Simulation summary

GaInSSe, 2D slab by MS2 -> hole mass (harmonic mean over directions) 0.303 m_e
Sb₂Se₂Te (space group R3m) by DFT (LDA) -> volume 27.4 Å³/atom; vs measured: volume = 28.79 Å³/atom (diffraction)
B19 MoIr (space group Pmma) by DFT-r2SCAN -> lattice constant a 4.437 Å, lattice constant b 2.762 Å, lattice constant c 4.828 Å, density 16.18 g/cm³, mean distance to the nearest neighbour 2.717 Å, shortest distance from Mo to its first shell of neighbours 2.717 Å; vs measured: a = 4.429, b = 2.752, c = 4.804 Å (diffraction, on the paper's own axes)
Te (space group P3₁21) by r2SCAN+rVV10 -> calculated smallest direct gap 0.308 eV; vs measured: band gap = 0.33 eV (0 K)
MgCl₂, 2D slab, in the MgBr₂ lattice by AM05 -> electron affinity 2.49 eV
Sr2RhO2S2 (space group Imm2), +2% biaxial strain in the (001) plane by MACE-MPA-0 (machine-learned potential) (remark: doubtful: it relaxed to a cell whose proportions differ from the given one's by over 8%) -> energy relative to the unstrained cell 4.405 meV/atom, mean in-plane stress, positive in tension 1.834 GPa
VSe (space group P6₃/mmc) by MS2 (remark: not the ground state) -> density of states within about 0.2 eV of the Fermi level 0.311 states/eV per atom, mean Fermi velocity 4.250 10⁵ m/s, spin polarisation near the Fermi level -6.49 %, largest spin moment on one atom 2.418 μB
WHfO₅ (space group Pmn2₁), pressurized to 8 GPa by DFT-r2SCAN -> volume 13.6 Å³/atom
ZrSnSSe3 (space group P3m1), -2.4% biaxial strain in the (0001) plane by rev-vdW-DF2 -> energy relative to the unstrained cell 12.78 meV/atom, mean in-plane stress, positive in tension -3.485 GPa
PtCs₂C₂ (space group P3̄m1) by DFT-PBEsol -> volume 28.2 Å³/atom; vs measured: volume = 28.71 Å³/atom (diffraction)
SnGeSi₄N₈ (space group Pm), -1% (001) biaxial strain by DFT-PBE -> volume 11.7 Å³/atom
B₄N₃P (space group Pmm2), +1.2% uniaxial deformation along [010] by DFT-PBEsol -> volume 7.2 Å³/atom
Al2SiO5 (space group Cmcm) by DFT-r2SCAN -> formation energy -3.15 eV/atom; vs measured: Al2SiO5 (sillimanite, Pnma): formation enthalpy = -2589.1 kJ/mol (298 K)
TaLaBa₂O₆ (space group R3̄) by GW (G₀W₀@PBE) -> calculated smallest direct gap 5.231 eV
baddeleyite TiO₂ by DFT-PBEsol -> calculated band gap 2.27 eV; vs measured: TiO2 (phase not stated): band gap = 3.05 eV (above 800 K)
PbSn₃SeS₃ (space group Imma) by SevenNet-l3i5 (machine-learned potential) -> formation energy -0.44 eV/atom